{"compound": "NaCl-type AsSc", "method": "PET-OMat-S (machine-learned potential)", "volume [Å³/atom]": 20.7, "experiment": "volume = 20.39 Å³/atom (diffraction)"}
{"compound": "3C-CSi", "space_group": "F-43m", "method": "GFN1-xTB (tight binding)", "volume [Å³/atom]": 11.3, "experiment": "volume = 10.35 Å³/atom (diffraction)"}
{"compound": "GeO4Ti", "space_group": "P21/c", "method": "DFT (PBE)", "volume [Å³/atom]": 10.2}
{"compound": "AlGaO3", "space_group": "R3c", "method": "DFT (PBE)", "volume [Å³/atom]": 9.4}
{"compound": "AgGaSSe", "space_group": "I212121", "system": "biaxial ε_∥ = -2%, (001) plane", "method": "DFT (PBEsol)", "volume [Å³/atom]": 22.5}
{"compound": "CrO4W", "space_group": "Cmmm", "system": "+0.5% uniaxial deformation along [001]", "method": "DFT (PBE)", "volume [Å³/atom]": 10.7}
{"compound": "ordered Ge0.5Si0.5O2", "space_group": "P-6m2", "method": "MACE-MPA-0 (machine-learned potential)", "volume [Å³/atom]": 19.2}
{"compound": "zinc-blende SZn", "method": "DFT (PBEsol)", "volume [Å³/atom]": 19.2, "experiment": "volume = 20.51 Å³/atom (diffraction)"}
{"compound": "Bi2CoO6Sn", "space_group": "R3", "method": "SevenNet-0 (machine-learned potential)", "volume [Å³/atom]": 13.9}
{"compound": "ordered NaTa0.5Nb0.5O3", "space_group": "R3", "system": "biaxial ε_∥ = -3%, (0001) plane", "method": "SevenNet-0+D3(BJ) (machine-learned potential)", "volume [Å³/atom]": 11.7}
{"compound": "ordered InAs0.5Sb0.5", "space_group": "P3m1", "system": "-3% uniaxial deformation along [0001]", "method": "PET-OMat-S (machine-learned potential)", "volume [Å³/atom]": 32.6}
{"compound": "Ag2Hf3La2O10", "space_group": "I4/mmm", "method": "DFT (LDA)", "volume [Å³/atom]": 13.5}
{"compound": "Sc5BN6", "space_group": "P3m1", "method": "DFT (PBEsol)", "volume [Å³/atom]": 12.9}
{"compound": "KBiTi2O6", "space_group": "P4/mmm", "system": "at 2.5 GPa", "method": "PET-OMat-S (machine-learned potential)", "volume [Å³/atom]": 12.0}
{"compound": "Al4Ni3", "space_group": "C2/m", "method": "DFT (PBEsol)", "volume [Å³/atom]": 14.0}
{"compound": "Zr2Nb6C3N5", "space_group": "P3m1", "method": "DFT (PBE)", "volume [Å³/atom]": 11.7}
{"compound": "CaF2", "space_group": "Fm-3m", "system": "+2% biaxial strain in the (001) plane", "method": "SevenNet-0+D3(BJ) (machine-learned potential)", "volume [Å³/atom]": 14.1, "experiment": "unstrained CaF2 (Fm-3m): volume = 13.58 Å³/atom (diffraction)"}
{"compound": "AlN2Y", "space_group": "P3m1", "method": "DFT (PBEsol)", "volume [Å³/atom]": 14.1}
{"compound": "ordered In0.2Ga0.6Al0.2P", "space_group": "R3m", "system": "biaxial ε_∥ = +0.75%, (0001) plane", "method": "DFT (PBEsol)", "volume [Å³/atom]": 21.4}
{"compound": "Ge2Si2Ti3W", "space_group": "Pm", "system": "biaxial ε_∥ = -1.2%, (001) plane", "method": "DFT (r2SCAN)", "volume [Å³/atom]": 15.1}
{"compound": "BInNP", "space_group": "R3m", "method": "PET-OMat-S (machine-learned potential)", "volume [Å³/atom]": 14.1}
{"compound": "B4 MgO", "system": "-1.6% uniaxial deformation along [1-100]", "method": "DFT (PBEsol)", "volume [Å³/atom]": 11.8, "experiment": "unstrained MgO (Fm-3m): volume = 9.44 Å³/atom (diffraction)"}
{"compound": "K2TaNbO6", "space_group": "P4mm", "method": "DFT (PBEsol)", "volume [Å³/atom]": 12.7}
{"compound": "B1 CHf", "method": "DFT (PBE)", "volume [Å³/atom]": 12.5}
{"compound": "Ga2CS", "space_group": "R3m", "system": "+1% uniaxial strain along [0001]", "method": "MS2", "volume [Å³/atom]": 16.5}
{"compound": "Co6FeMn", "space_group": "P4/mmm", "system": "biaxial ε_∥ = +1.2%, (100) plane", "method": "MEAM (force field)", "volume [Å³/atom]": 11.3}
{"compound": "BiSbSe2Te", "space_group": "R3m", "method": "PBE+D3(BJ)", "volume [Å³/atom]": 28.9}
{"compound": "KO6ScZr2", "space_group": "Pmm2", "method": "SCAN", "volume [Å³/atom]": 14.1}
{"compound": "MgO3Zn2", "space_group": "Cm", "system": "biaxial ε_∥ = -1.2%, (100) plane", "method": "DFT (PBEsol)", "volume [Å³/atom]": 11.7}
{"compound": "ordered Sn0.125Si0.375Ge0.5", "space_group": "Cm", "system": "ordering with Cm symmetry, 42% of pairs unlike", "method": "CHGNet 0.3.0 (machine-learned potential)", "volume [Å³/atom]": 23.8}
{"compound": "SnGe2O6", "space_group": "C222", "method": "DFT (PBEsol)", "volume [Å³/atom]": 18.3}
{"compound": "BN3Sc2", "space_group": "P63mc", "method": "BLYP", "volume [Å³/atom]": 12.4}